DFT results

| Crystal | Symmetry | Case | Functional | Remark | Result | experiment |
|---|---|---|---|---|---|---|
| Ga₄N₃As (010) surface | Cm | d_slab = 8.4 Å | r2SCAN+SOC | - | IP 5.11 eV | - |
| BaSr₂Fe₂O₆ (barium strontium iron oxide) | I4/mmm | (101) facet, d_slab = 7.6 Å | LDA | not the ground state | average DOS within approximately ±0.2 eV of the Fermi level 0.326 states/eV per atom; degree of spin polarisation around E_F -69.56 %; largest local spin magnetic moment μ_spin 3.688 Bohr magnetons | - |
| RuPtNiAl3 | P4mm | (110) surface, 4.3 Å film | HISS | - | computed bandgap 0.00 eV | - |
| anticotunnite lithium sulphide (010) surface | - | d_slab = 7.5 Å | rVV10 | - | IP 4.89 eV | - |
| Ba₂LaAg₆ intermetallic | - | (101̄0)-oriented film, t_film ≈ 7 Å, surface ∥ parent {11-20}_hex, Cd replacing the outermost Ag | HSE06 | - | E_vac − E_F 3.11 eV | - |
| Mg3Cd5S6Se2 | Cm | neutral S vacancy (site 3 of 6), 32-atom cell | HSEsol | - | computed widest band gap in the vicinity of the Fermi level 2.251 eV; computed energy of the lowest unoccupied state relative to the highest occupied state 2.251 eV | - |
| Pb₄SnSe₂Te₃ | C2/m | - | SevenNet-l3i5 (machine-learned potential) | - | bulk modulus 41 GPa | - |
| NbPt intermetallic | - | (100)-oriented film, ~9 Å thick, outermost Nb replaced by Ta | PBEsol | - | average DOS within approximately ±0.2 eV of the Fermi level 1.017 states/eV per atom | - |
| Rb₃NiO₂ (rubidium nickel oxide) | P4₂/mnm | (100) facet, d_slab = 6.2 Å | r2SCAN | - | E_vac − E_F 2.13 eV | - |
| Zr₄CuGa intermetallic | P4/mcc | (101) facet, d_slab = 8.1 Å | HSEsol | - | average DOS within approximately ±0.2 eV of the Fermi level 0.705 states/eV per atom | - |
| Ni₄CuIn intermetallic | F4̄3m | Zn atom occupying a Ni lattice site, substituted fraction x = 1/16 | LDA | not the ground state; doubtful | average DOS within approximately ±0.4 eV of the Fermi level 0.985 states/eV per atom | - |
| MnNi₃Ga₂ intermetallic | P3̄m1 | (101̄0) facet, d_slab = 7.0 Å | PBEsol+DMFT | - | maximum long-time d-shell magnetic moment in the paramagnetic phase 3.566 Bohr magnetons; largest instantaneous d-electron local moment 3.713 Bohr magnetons | - |
| Ru₃Ga₂Al intermetallic | - | (010)-oriented film, ~13 Å thick ({110} of the parent cubic lattice), outermost Ga replaced by Ge | HSE06 | - | average DOS within approximately ±0.2 eV of the Fermi level 0.502 states/eV per atom | - |
| Mo₃Al₈ intermetallic | C2/m | (100) facet, d_slab = 13.5 Å | HSEsol | doubtful: it includes the strain energy of another functional's geometry | surface energy 2.70 J/m^2 | - |
| CaMgTi₄O₈ (calcium magnesium titanium oxide) | Amm2 | - | BEEF-vdW | - | average DOS within approximately ±0.4 eV of the Fermi level 0.488 states/eV per atom | - |
| LaYAsSb | R3m | - | PET-OMat-S (machine-learned potential) | - | E_form -1.37 eV atom⁻¹ | - |
| Y₃Pt₂PdIn₂Sn (010) surface | Amm2 | d_slab = 19.9 Å | r2SCAN | - | surface energy 1.52 J/m^2 | - |
| TiNbCo₄ intermetallic | C2/m | - | r2SCAN | - | average DOS within approximately ±0.4 eV of the Fermi level 1.316 states/eV per atom | - |
| LuScHfO₅ (lutetium scandium hafnium oxide) | Cmc2₁ | N atom occupying an O lattice site (site 2 of 5), substituted fraction x = 1/20 | optPBE-vdW | - | total spin magnetic moment of the cell 0.999 Bohr magnetons; largest local spin magnetic moment μ_spin 0.455 Bohr magnetons | - |
| CoPdNi2Si4 | Pm | - | SevenNet-0 (machine-learned potential) | - | G_VRH 35.59 GPa; modulus of elasticity (Hill average) 99.40 GPa; Poisson's ratio (Voigt–Reuss–Hill average) 0.397 | - |
| CdSnPAs | I2₁2₁2₁ | - | r2SCAN | - | E_form -0.19 eV atom⁻¹ | - |
| inverse Heusler Mn₂CoSb (110) surface | - | d_slab = 8.3 Å | r2SCAN | doubtful: it includes the strain energy of another functional's geometry | surface energy 0.27 J/m^2 | - |
| Ca₂RuZn₆ intermetallic | P3̄m1 | (0001) facet, d_slab = 5.8 Å | PBEsol | - | surface energy 0.96 J/m^2 | - |
| LaY₂In₉ intermetallic | P4/mmm | Pb atom occupying an In lattice site (site 3 of 4), substituted fraction x = 1/18 | optPBE-vdW | doubtful: it includes the strain energy of another functional's geometry | ΔE_sub 0.20 eV | - |
| Li3NbO4 | I-43m | As substituting for O (next to 5 Li and 1 Nb), 1 in 16 | PBEsol | - | total spin magnetic moment of the cell 1 Bohr magnetons; largest local spin magnetic moment μ_spin 0.398 Bohr magnetons | - |
| GaAl₂As₃ (gallium aluminum arsenide) | P3m1 | (112̄0) facet, d_slab = 6.0 Å | MACE-MPA-0 (machine-learned potential) | - | surface energy 0.63 J/m^2 | - |
| LiCaGaF6 | P312 | - | PBEsol | - | C33 97.78 GPa; C44 45.35 GPa; Poisson's ratio (Voigt–Reuss–Hill average) 0.290; longitudinal acoustic velocity (polycrystalline average) 5.632 km/s; S-wave velocity of the polycrystalline material 3.063 km/s; θ_D from the mean sound velocity 443.0 K | - |
| Li₃SmBi₂ intermetallic | P3̄m1 | - | PBEsol | - | unit-cell edge length a 4.682 Å; cell length c 7.303 Å; ρ 7.058 g/cm³; mean nearest-neighbour distance 2.895 Å; shortest nearest-neighbor distance 2.796 Å | a = 4.64, c = 7.362 Å (200 K, diffraction) |
| Y₂PdGe₂ (yttrium palladium germanide) | P4/mbm | (100) facet, d_slab = 13.5 Å | MS-B86bl | doubtful: it includes the strain energy of another functional's geometry | surface energy 1.23 J/m^2 | - |
| Ti₃Rh₂Pd intermetallic | P4/mmm | (110) facet, d_slab = 4.1 Å | r2SCAN | - | surface energy 1.90 J/m^2 | - |
| pilsenite (Bi₄Te₃) | R3̄m | - | optB88-vdW | doubtful: the k-points may have missed a band edge, or a crossing of bands | computed energy of the lowest unoccupied state relative to the highest occupied state 0.102 eV | - |
| AgIn2Ga9 | P4/mmm | neutral Ga vacancy (site 2 of 4), 24-atom cell | r2SCAN+D3(BJ)-ATM | - | average DOS within approximately ±0.4 eV of the Fermi level 0.371 states/eV per atom | - |